formula & symmetry & system & expt. & theory & remark & result \\
\hline
Mn3Au2Al & Fd-3m & - & - & DFT (PBE) & - & enthalpy of formation 0.03 eV per atom \\
rhombohedral Y$_2$LuScO$_6$ & R3, rhombohedral & ordering with R3 symmetry, 100% of pairs unlike & - & DFT (PBE) & - & average volume per atom 13.6 Å^3/atom \\
SrHfO3 & P4/mbm & - & SrHfO3 (Pnma): formation enthalpy = -426.26 kcal/mol (298 K) & vdW-DF-C09 & - & enthalpy of formation -3.80 eV per atom \\
orthorhombic V$_2$Cr$_2$W$_2$Si$_5$ & Ibam, orthorhombic & - & - & DFT (PBE) & - & lattice parameter a 7.634 Å; b-axis length 15.95 Å; c 4.790 Å \\
monoclinic FeAl$_2$B$_6$ & C2/m, monoclinic & - & - & MACE-MPA-0 (machine-learned potential) & - & average volume per atom 8.1 Å^3/atom \\
hexagonal LaPt$_5$ & P6/mmm, hexagonal & - & - & DFT (PBEsol) & - & DOS near E$_F$ (about ±0.2 eV) 0.721 states/eV per atom \\
trigonal HfWN & P31m, trigonal & under biaxial strain of +2.4% in the (11$\bar{2}$0) plane & - & DFT (LDA) & - & DOS near E$_F$ (about ±0.2 eV) 0.300 states/eV per atom; total energy per atom referenced to zero strain 24.39 meV/atom; average in-plane stress (tensile positive) 12.17 GPa \\
tetragonal K2SnCl6 & P4/mnc & +3% uniaxial strain along [001], other dimensions held & - & DFT (PBE) & doubtful & hole effective mass (harmonic mean over directions) 2.068 m₀ \\
trigonal NbZr$_2$S$_6$ & P$\bar{3}$m1, trigonal & external pressure of 3 GPa & - & LDA+SOC & - & DOS near E$_F$ (about ±0.2 eV) 0.333 states/eV per atom \\
gamma-TiCu & - & - & volume = 14.22 Å³/atom (diffraction) & EAM (force field) & - & average volume per atom 14.8 Å^3/atom \\
hexagonal Lu$_4$Mn$_5$Fe$_3$ & P6$_3$/mmc, hexagonal & - & - & DFT (PBE) & - & enthalpy of formation -0.06 eV per atom \\
cubic Ir$_3$Si & Pm$\bar{3}$m, cubic & - & Ir3Si (I4/mcm): density = 18.511 g/cm³ (X-ray) & DFT (PBE) & - & density 17.86 g/cm³; nearest-neighbor distance averaged over all atoms 2.709 Å; lattice parameter a 3.831 Å; average distance from the Ir site to its 12 nearest neighbors 2.709 Å \\
rhombohedral ordered Na$_{0.5}$Li$_{0.5}$NbO$_3$ & R3, rhombohedral & - & - & DFT (r2SCAN) & doubtful: it includes the strain energy of another functional's geometry & enthalpy of formation -2.80 eV per atom \\
trigonal ReMoWS$_9$ & P3m1, trigonal & - & - & DFT (PBE) & without LO-TO splitting & highest-frequency Γ mode without LO–TO splitting 487 cm⁻¹ \\
monoclinic ordered HgS$_{0.5}$Se$_{0.5}$ & Cm, monoclinic & - & - & DFT (r2SCAN) & - & average distance from the Hg site to its 4 nearest neighbors 2.628 Å \\
tetragonal Pd$_2$NCl & P4$_2$, tetragonal & - & - & PET-MAD-S 1.6 (machine-learned potential) & - & enthalpy of formation 0.31 eV per atom \\